First-principles data

| Formula | Symmetry | System | Method | Remark | Result | experiment |
|---|---|---|---|---|---|---|
| PdZr₂Hf | P4/mmm | - | LDA | doubtful | mean Fermi velocity 3.533 10⁵ m/s | - |
| MgCdHgS3 | Imm2 | - | r²SCAN+rVV10 | - | computed smallest direct gap 1.396 eV | - |
| AgKC₂ | P4/mmm | -2.25% biaxial strain parallel to (110), zero out-of-plane strain | HSE06 | - | computed smallest direct gap 3.514 eV; energy relative to the unstrained cell 13.29 meV/atom; mean in-plane stress, positive in tension -4.095 GPa | - |
| Sr₂BaO₃ | Cmcm | - | mBEEF | - | computed band gap 3.41 eV | - |
| Ba3BN3 | P4/mmm | - | r²SCAN+SOC | - | electron effective mass 0.43 electron masses | - |
| MoTi₂Mg | P4/mmm | - | PBEsol | - | volume 17.3 Å³ per atom | - |
| SnGeSi₆ | Pm | - | GFN1-xTB (tight binding) | - | volume 23.2 Å³ per atom | - |
| Co₃TaTi₄ | P4/mmm | - | optB86b-vdW | - | density of states within about 0.2 eV of the Fermi level 1.056 states/eV per atom | - |
| MoB | I41/amd | +0.8% biaxial strain in the (100) plane | r2SCAN | - | volume 10.4 Å³ per atom | unstrained MoB (I41/amd): volume 10.23 Å³/atom (diffraction) |
| CN | Pnnm | uniaxial [010] strain of -0.5% | B3LYP | - | volume 6.2 Å³ per atom | - |
| GaAuNi₂ | P4/mmm | (001)-plane biaxial strain: +2.4% | HSE12s | - | volume 13.1 Å³ per atom | - |
| Ta₄CN₃ | P2/m | - | PBEsol | - | elastic Debye temperature 564.1 K | - |
| ZrSi2CGe2 | Imm2 | +1.5% biaxial strain in the (100) plane | PBEsol | - | lowest optical phonon at the zone centre (negative if imaginary) 46.35 cm⁻¹ | - |
| Ag₄LaCa | Imm2 | - | PET-OMat-S (machine-learned potential) | - | shear modulus (Hill average) 13.99 GPa; Young's modulus (Hill average) 38.50 GPa; Poisson's ratio (Hill average) 0.376; longitudinal speed of sound in a polycrystal 3.187 km/s; transverse speed of sound in a polycrystal 1.420 km/s; elastic Debye temperature 164.6 K | - |
| ScSb₃Se₂Te₄ | R3m | - | vdW-DF-cx | - | computed smallest direct gap 0.153 eV | - |
| Cd₂Au₂YMg | P3̄m1 | (0001)-plane biaxial strain: +1% | PET-MAD-S 1.6 (machine-learned potential) | without LO-TO splitting | highest zone-center phonon 232 cm⁻¹ | - |